First-principles data

Q: What does DFT (PBE) give for ordered Cd0.2Hg0.4Zn0.4S [No. 44]?
A: The hole conductivity effective mass (directional harmonic mean) is 0.220 m_0.

Task: estimate the r2SCAN meta-GGA result for Ga3Al3As5Sb [No. 8] (+2% biaxial strain in the (001) plane).
Answer: lattice parameter along the a axis 21.56 Å, b-axis length 4.154 Å, lattice constant c 7.007 Å, density ρ 4.429 g/cm³, average distance from each atom to its closest neighbor 2.483 Å and d_min(Sb–first shell) 2.598 Å

Q: What does r2SCAN+rVV10 give for TiVO4 [No. 65] (-3% uniaxial strain along [010])?
A: The N(E) within ~0.2 eV of E_F is 0.596 states/eV per atom, the spin polarization near the Fermi level is 100 % and the largest single-site spin moment (m_max) is 1.030 Bohr magnetons.

Q: What does DFT (PBE) give for HfZr2GeSe8 [No. 25]?
A: The formation enthalpy is -0.92 eV/atom.

Q: What does PET-OMAD-S (machine-learned potential) give for Ca3Pb3Nb4S16 [No. 12]?
A: The formation enthalpy is -0.97 eV/atom.

Q: What does DFT (PBEsol) give for a sheet of CrPS4?
A: The largest single-site spin moment (m_max) is 2.760 Bohr magnetons.

Task: estimate the PET-OMAD-S (machine-learned potential) result for ordered Ga0.75Al0.25P0.75Sb0.25 [No. 25].
Answer: formation enthalpy -0.31 eV/atom

Q: What does DFT (PBE) give for PbSi2 [No. 8] (on the lattice of SnSi2)?
A: The average distance from each atom to its closest neighbor is 2.429 Å and the average of the 4 shortest interatomic distances from the Pb site is 2.738 Å.

When Cd0.5Zn0.5S0.5Se0.5 (wurtzite, P63mc) is measured, the band gap is 2.45 eV (film, 300 K, optical transmission).
Task: estimate the rev-vdW-DF2 result for ordered Cd0.5Zn0.5S0.5Se0.5 [No. 187] (on the lattice of PbZnSSe) (remark: doubtful: the gap is so narrow that the bands may be crossed or inverted).
Answer: calculated minimum vertical band gap 0.246 eV

Q: What does r2SCAN+D3(BJ) give for TaNb2VO10 [Pm] (-0.75% uniaxial strain along [100])?
A: The calculated energy gap is 2.00 eV.

Q: What does SevenNet-0 (machine-learned potential) give for WSiC2 [No. 8]?
A: The V/N is 11.5 Å3/atom.

As measured, unstrained MnCr2S4 (Fd-3m) has an ordered moment of 4.7 μB (powder, for Mn, 4.2 K, neutron diffraction).
Q: What does WC give for MnCr2S4 [No. 12] (+2.4% uniaxial strain along [010])?
A: The largest single-site spin moment (m_max) is 3.763 Bohr magnetons.

Q: What does DFT (PBEsol) give for Al8BC5 [No. 166]?
A: The lattice parameter along the a axis is 3.366 Å, the lattice constant c is 50.57 Å, the density ρ is 2.879 g/cm³ and the average distance from each atom to its closest neighbor is 1.985 Å.

Task: estimate the HSE06@PBE result for ordered Ga0.75Al0.25P [No. 8] (+3% biaxial strain in the (001) plane).
Answer: calculated minimum vertical band gap 1.825 eV

Task: estimate the DFT (PBE) result for Sr2TiSnO6 [Pmm2] (remark: doubtful).
Answer: hole conductivity effective mass (directional harmonic mean) 1.172 m_0

Q: What does DFT (PBE) give for Co9Cu [No. 38]?
A: The lattice parameter along the a axis is 4.045 Å, the b-axis length is 12.51 Å, the lattice constant c is 4.330 Å, the density ρ is 9.006 g/cm³ and the average distance from each atom to its closest neighbor is 2.479 Å.

Task: estimate the PET-OMAD-S (machine-learned potential) result for Zr2Nb3N5 [No. 166].
Answer: formation enthalpy -1.49 eV/atom

Q: What does r2SCAN meta-GGA give for TiSn3S3Se5 [No. 156] (-0.5% biaxial strain in the (0001) plane)?
A: The conduction-band effective mass is 0.83 m_0.

Task: estimate the PBE+D3(BJ) result for HfF2I2 [No. 65].
Answer: density ρ 5.051 g/cm³, average distance from each atom to its closest neighbor 2.334 Å, lattice parameter along the a axis 4.142 Å, b-axis length 18.04 Å, lattice constant c 4.138 Å and mean first-shell distance at the I site 2.730 Å

Q: What does DFT (PBE) give for HgPbSe2 [No. 156] (remark: without LO-TO splitting)?
A: The highest Γ-point phonon frequency is 157 1/cm.

Task: estimate the DFT-LDA result for Tl3AsSe2S [No. 8] (-0.8% uniaxial strain along [001]).
Answer: strain energy 0.154 meV per atom and σ (uniaxial, tension positive) -0.232 GPa

Task: estimate the r2SCAN meta-GGA result for WSe2 [No. 205] (remark: doubtful: it includes the strain energy of another functional's geometry).
Answer: E − E_2H 688.9 meV per atom

Q: What does optB86b-vdW give for MgCd2SnO4 [No. 38] (+2% uniaxial strain along [010], other dimensions held)?
A: The conduction-band effective mass is 0.39 m_0.

Task: estimate the DFT (PBEsol) result for W4Mo3 [No. 12].
Answer: lattice parameter along the a axis 9.445 Å, b-axis length 4.444 Å, lattice constant c 5.218 Å, density ρ 15.59 g/cm³, average distance from each atom to its closest neighbor 2.722 Å and β (conventional cell) 95.69 degrees